Simulation summary

In the lab, unstrained TiPbO3 (P4mm) shows a volume of 12.66 Å³/atom (90 K, diffraction). DFT (LDA) gives tetragonal TiPbO3 [#99] (+1.5% biaxial strain in the (001) plane) a volume per atom of 12 A^3/atom.

DFT-PBE gives tetragonal intermetallic Fe5Co4Pt2Ni3 [#99] (+1.5% uniaxial strain along [001]) an average strain perpendicular to the loading direction of -0.625 %.

DFT-PBEsol predicts that hexagonal Y3AgS3TeSe [#174] has an enthalpy of formation of -1.2 eV/atom.

AM05 predicts that monoclinic yttrium scandium gallium nitride YSc6GaN8 [#6] (remark: doubtful: the gap is so narrow that the bands may be crossed or inverted) has a calculated smallest direct gap of 0.070 eV.

DFT-PBE predicts that trigonal ordered W0.75Mo0.25Fe2 [#156] (remark: doubtful) has an enthalpy of formation of 0.0 eV/atom.

MACE-MPA-0+D3(BJ) (machine-learned potential) gives tetragonal tantalum niobium oxide TaNbO5 [#107] a volume per atom of 19 A^3/atom.

DFT-PBE predicts that monoclinic cadmium magnesium oxide CdMg2O3 [#8] has an enthalpy of formation of -2.1 eV/atom.

PET-OMAD-S (machine-learned potential) gives trigonal ordered Cd0.5Zn0.5Te [#156] a lowest ω_opt(Γ) (< 0 if imaginary) of 33.18 cm-1.

DFT-PBE predicts that orthorhombic scandium lead niobium oxide ScPb2NbO6 [#25] (-4.5% biaxial strain in the (010) plane, other dimensions held) has a mean nearest-neighbor separation of 2.021 Å, a shortest bond length from Sc to its first coordination sphere of 1.958 Å and a first-shell Sc bond distance (max.) of 2.131 Å.

LAK gives a 2D sheet of WSSe (+3.2% biaxial strain in its plane) a me* of 0.30 m₀.

DFT-PBE gives monoclinic gallium aluminum sulfide GaAlS3 [#12] an enthalpy of formation of -0.8 eV/atom.

PBE0@PBE predicts that trigonal Na2SO [#157] (+1% biaxial strain in the (0001) plane) has a calculated electronic band gap of 3.1 eV.

DFT (LDA) predicts that orthorhombic Ge5Si [#44] has a lowest ω_opt(Γ) (< 0 if imaginary) of 82.32 cm-1.

HSE06@PBE gives orthorhombic magnesium cadmium zinc oxide MgCd2Zn3O6 [#21] (-0.5% biaxial strain in the (010) plane) a calculated electronic band gap of 2.0 eV.

Experimentally, unstrained PbSe0.5Te0.5 (alloy, Fm-3m) has a band gap of 0.3 eV (300 K, optical gap). PBEsol0 gives Pb2SeTe [R-3m] (+1% biaxial strain in the (0001) plane) a calculated electronic band gap of 1.5 eV.

AM05 predicts that orthorhombic magnesium zinc oxide MgZn2O3 [#21] has a volume per atom of 12 A^3/atom.

MACE-MPA-0 (machine-learned potential) predicts that Rb4IrAuC4 [P-3m1] has a volume per atom of 27 A^3/atom.

PBEsol+D3 predicts that CaCd2As2 [P-3m1] (-1% biaxial strain in the (0001) plane) has a hole conductivity effective mass (directional harmonic mean) of 0.093 m₀, a strain energy Es of 1.863 meV atom⁻¹ and an average in-plane stress (tensile positive) of -1.353 GPa.

PET-OMat-S (machine-learned potential) predicts that trigonal intermetallic RhAl2Ni [#156] has a C44 of 58.77 GPa, a Poisson's ratio (Voigt–Reuss–Hill average) of 0.303, an aggregate compressional wave velocity VP of 5.919 km/s, a polycrystalline transverse sound velocity of 3.148 km/s and an elastic Debye temperature θD of 436.1 K.

DFT-r2SCAN predicts that trigonal B3PSb2 [#156] (+2% biaxial strain in the (0001) plane) has a calculated smallest direct gap of 0.832 eV.

DFT-PBEsol predicts that cubic BiCa6SbN2 [#225] has a lowest ω_opt(Γ) (< 0 if imaginary) of 84.10 cm-1.

MACE-MPA-0 (machine-learned potential) gives monoclinic strontium silver copper oxide Sr4AgCuO8 [#12] (-3% biaxial strain in the (001) plane) a strain energy Es of 16.86 meV atom⁻¹ and an average in-plane stress (tensile positive) of -6.649 GPa.

DFT-r2SCAN predicts that hexagonal rubidium manganese nickel fluoride Rb3Mn2NiF9 [#194] has a net magnetic moment μ of 0.0 μB/atom.

PBE+U gives rhombohedral Fe2SrB2O7 [#155] an enthalpy of formation of -2.5 eV/atom.

When unstrained NiSi (Pnma) is measured, the band gap is 0 eV (metallic, no gap). MS2 predicts that MnP-type NiSi [#62] (-0.5% uniaxial strain along [010]) has a calculated electronic band gap of 0.0 eV.

PET-OMat-S (machine-learned potential) gives AsAlN2 [P3m1] (remark: without LO-TO splitting) a maximum zone-center phonon frequency (no LO-TO splitting) of 832 cm-1.

PBE+U predicts that tetragonal lithium manganese fluoride LiMnF4 [#141] (remark: not the ground state) has a net magnetic moment μ of 0.7 μB/atom.

PET-OMat-S (machine-learned potential) gives trigonal intermetallic Au3In4Sn2 [#164] a volume per atom of 25 A^3/atom.

SCAN predicts that a 2D sheet of hafnium niobium selenide HfNbSe4 (+1% uniaxial strain in its plane, at right angles to a shortest lattice vector) has a calculated electronic band gap of 0.0 eV.

AM05 gives rhombohedral intermetallic Ni3Au3Sn2 [#166] a near-Fermi-level density of states (DOS, window half-width ≈ 0.2 eV) of 0.480 states/eV per atom.

MACE-MPA-0 (machine-learned potential) predicts that TiVO4 [Cmmm] (-2.4% biaxial strain in the (100) plane, other dimensions held) has a strain energy Es of 21.68 meV atom⁻¹ and an average in-plane stress (tensile positive) of -14.49 GPa.

DFT-PBEsol predicts that monoclinic intermetallic Mo3Al8 [#12] (-3% uniaxial strain along [010]) has a near-Fermi-level density of states (DOS, window half-width ≈ 0.4 eV) of 0.241 states/eV per atom, a strain energy Es of 8.552 meV atom⁻¹ and a stress along the uniaxial loading direction (positive for tension) of -6.091 GPa.